Simulation summary

Within PBE, NaCl-type scandium phosphide is found to have a VRH Poisson's ratio of 0.231, a speed of sound (longitudinal, polycrystalline) of 7.382 km s⁻¹, a S-wave velocity of the polycrystalline material of 4.366 km s⁻¹ and a Debye temperature from elastic constants of 541.8 K.

Within r2SCAN, cubic cesium lead iodide is found to have a VRH Poisson's ratio of 0.297, a speed of sound (longitudinal, polycrystalline) of 2.418 km s⁻¹, a S-wave velocity of the polycrystalline material of 1.298 km s⁻¹ and a Debye temperature from elastic constants of 116.3 K.

Within RPBE+D3, AlSb (space group F-43m) is found to have a VRH Poisson's ratio of 0.262, an empirical-model Hv of 4.509 GPa, a speed of sound (longitudinal, polycrystalline) of 4.717 km s⁻¹, a S-wave velocity of the polycrystalline material of 2.677 km s⁻¹ and a Debye temperature from elastic constants of 286.3 K. Measurements on it find a Poisson's ratio of 0.33 (zincblende), a Knoop hardness of 400 kgf/mm², a longitudinal speed of sound of 4.91 km/s, a transverse speed of sound of 2.84 km/s and a Debye temperature of 292 K (zincblende, 300 K).

zinc-blende gallium phosphide (space group No. 216) was studied in PBE, where its VRH Poisson's ratio equals 0.227, its empirical-model Hv equals 7.730 GPa, its speed of sound (longitudinal, polycrystalline) equals 6.008 km s⁻¹, its S-wave velocity of the polycrystalline material equals 3.572 km s⁻¹ and its Debye temperature from elastic constants equals 427.9 K. As measured, it has a Poisson's ratio of 0.31 (single crystal), a Knoop hardness of 945 kgf/mm² (300 K), a longitudinal speed of sound of 6.32 km/s (298 K), a transverse speed of sound of 3.75 km/s and a Debye temperature of 456 K (zincblende).

cubic PbZrO3 (space group Pm-3m) was studied in SCAN, where its VRH Poisson's ratio equals 0.289, its speed of sound (longitudinal, polycrystalline) equals 5.982 km s⁻¹, its S-wave velocity of the polycrystalline material equals 3.259 km s⁻¹ and its Debye temperature from elastic constants equals 446.2 K.

Within PBEsol, cubic In4CN3 (space group No. 221) is found to have a VRH Poisson's ratio of 0.264, a speed of sound (longitudinal, polycrystalline) of 5.932 km s⁻¹, a S-wave velocity of the polycrystalline material of 3.359 km s⁻¹ and a Debye temperature from elastic constants of 475.4 K.

Within PBE, spinel cadmium aluminum selenide is found to have a VRH Poisson's ratio of 0.320, a speed of sound (longitudinal, polycrystalline) of 4.490 km s⁻¹, a S-wave velocity of the polycrystalline material of 2.309 km s⁻¹ and a Debye temperature from elastic constants of 268.7 K.

Nowotny–Juza lithium zinc phosphide was studied in rSCAN, where its VRH Poisson's ratio equals 0.180, its speed of sound (longitudinal, polycrystalline) equals 6.316 km s⁻¹, its S-wave velocity of the polycrystalline material equals 3.944 km s⁻¹ and its Debye temperature from elastic constants equals 519.2 K.

zinc-blende SiGe was studied in r2SCAN, where its VRH Poisson's ratio equals 0.203, its empirical-model Hv equals 9.623 GPa, its speed of sound (longitudinal, polycrystalline) equals 6.617 km s⁻¹, its S-wave velocity of the polycrystalline material equals 4.039 km s⁻¹ and its Debye temperature from elastic constants equals 478.3 K.

Within WC, rock-salt lead selenide (space group No. 225) is found to have a VRH Poisson's ratio of 0.266, a speed of sound (longitudinal, polycrystalline) of 3.373 km s⁻¹, a S-wave velocity of the polycrystalline material of 1.905 km s⁻¹ and a Debye temperature from elastic constants of 206.8 K. In the lab, PbSe (Fm-3m) shows a Poisson's ratio of 0.29 (300 K, ultrasonic pulse-echo), a longitudinal speed of sound of 3200 m/s (300 K, ultrasonic pulse-echo), a transverse speed of sound of 1750 m/s (300 K, ultrasonic pulse-echo) and a Debye temperature of 156 K (0 K).

Within r2SCAN+SOC, NaCl-type tin selenide is found to have a VRH Poisson's ratio of 0.251, a speed of sound (longitudinal, polycrystalline) of 3.989 km s⁻¹, a S-wave velocity of the polycrystalline material of 2.301 km s⁻¹ and a Debye temperature from elastic constants of 253.0 K. When SnSe (Pnma) is measured, the longitudinal speed of sound is 2730 m/s (ultrasonic pulse echo), the transverse speed of sound is 1250 m/s (ultrasonic pulse echo) and the Debye temperature is 141 K (from elastic constants, ultrasonic pulse echo). When SnSe (α, Pnma) is measured, the Poisson's ratio is 0.22.

Within r2SCAN, half-Heusler BiNiGd is found to have a VRH Poisson's ratio of 0.244, a speed of sound (longitudinal, polycrystalline) of 3.833 km s⁻¹, a S-wave velocity of the polycrystalline material of 2.230 km s⁻¹ and a Debye temperature from elastic constants of 259.6 K.

cubic cerium hexaboride (space group No. 221) was studied in PBE, where its VRH Poisson's ratio equals 0.218, its speed of sound (longitudinal, polycrystalline) equals 8.213 km s⁻¹, its S-wave velocity of the polycrystalline material equals 4.930 km s⁻¹ and its Debye temperature from elastic constants equals 754.3 K. Measurements on it find a Debye temperature of 381 K (298 K, from elastic constants).

Within PBE+D3(BJ), cubic cesium bromide (space group No. 221) (in the unit cell of CsCl) is found to have a VRH Poisson's ratio of 0.272, a speed of sound (longitudinal, polycrystalline) of 3.007 km s⁻¹, a S-wave velocity of the polycrystalline material of 1.682 km s⁻¹ and a Debye temperature from elastic constants of 169.9 K. In experiments on unstrained CsBr (CsCl structure, Pm-3m), the transverse speed of sound is 1.393 km/s (polycrystal, derived from elastic constants and density, VRH average). In experiments on unstrained CsBr (CsCl type, Pm-3m), the longitudinal speed of sound is 2.491 km/s (single crystal, 286 K, Hill average of single-crystal constants, ultrasonic pulse). In experiments on unstrained CsBr (Pm-3m), the Debye temperature is 148.8 K (from elastic constants, elastic constants at 4.2 K). In experiments on unstrained CsBr (cubic, Pm-3m), the Poisson's ratio is 0.26 (polycrystal, 293 K).

Within PBEsol, beta-SrBr2 (space group Fm-3m) is found to have a VRH Poisson's ratio of 0.340, a speed of sound (longitudinal, polycrystalline) of 3.339 km s⁻¹, a S-wave velocity of the polycrystalline material of 1.643 km s⁻¹ and a Debye temperature from elastic constants of 172.0 K.

Within PBEsol, c-silicon is found to have a VRH Poisson's ratio of 0.232, an empirical-model Hv of 9.245 GPa, a speed of sound (longitudinal, polycrystalline) of 8.697 km s⁻¹, a S-wave velocity of the polycrystalline material of 5.140 km s⁻¹ and a Debye temperature from elastic constants of 623.3 K. Experimentally, it has a Poisson's ratio of 0.28 (diamond cubic, 300 K, (100) orientation), a microindentation hardness of 1150 kgf/mm², a longitudinal speed of sound of 9.04 km/s, a transverse speed of sound of 5.34 km/s and a Debye temperature of 647 K (diamond, 0 K).